Q: What does rVV10 give for La2NiO4 (I4/mmm) (+2% biaxial strain in the (001) plane)?
A: The electronic density of states near the Fermi level (within about 0.2 eV) is 0.197 states/eV per atom, the spin polarization near the Fermi level is -46.99 % and the max. atomic spin moment m_s is 1.212 μB.
As measured, unstrained La2NiO4 (P42/ncm) has an ordered moment of 1.7 μB (for Ni, roughly).

Task: estimate the HISS result for Zr4C2SbS (P-6m2, #187).
Answer: electronic density of states near the Fermi level (within about 0.2 eV) 0.288 states/eV per atom

Task: estimate the DFT-PBEsol result for Ce2AgAuGe2 (P3m1, #156) (remark: doubtful).
Answer: electronic density of states near the Fermi level (within about 0.2 eV) 2.699 states/eV per atom

Q: What does DFT (r2SCAN) give for LaAgPb (P63mc, #186)?
A: The electronic density of states near the Fermi level (within about 0.2 eV) is 0.170 states/eV per atom, the G_VRH is 34.70 GPa, the Young's modulus E in the Hill approximation is 87.86 GPa, the stiffness matrix element C11 is 117.1 GPa, the stiffness matrix element C12 is 55.15 GPa and the stiffness matrix element C13 is 37.40 GPa.

Task: estimate the WC result for AgRhSe2 (R-3m).
Answer: electronic density of states near the Fermi level (within about 0.2 eV) 0.393 states/eV per atom and average Fermi velocity 2.647 10⁵ m/s

Task: estimate the DFT (r2SCAN) result for TaW7 (P4/mmm, #123).
Answer: electronic density of states near the Fermi level (within about 0.2 eV) 0.326 states/eV per atom

Q: What does hybrid DFT (HSE06) give for Ag2CuAl (P4/mmm, #123) (in the Ni2CuAl lattice)?
A: The electronic density of states near the Fermi level (within about 0.2 eV) is 0.192 states/eV per atom, the average Fermi velocity is 13.88 10⁵ m/s, the G_VRH is 76.33 GPa, the Young's modulus E in the Hill approximation is 216.2 GPa, the stiffness matrix element C11 is 552.4 GPa and the stiffness matrix element C12 is 327.7 GPa.

Q: What does DFT (r2SCAN) give for LiIn7 (Fm-3m, #225) (remark: doubtful)?
A: The electronic density of states near the Fermi level (within about 0.2 eV) is 0.398 states/eV per atom.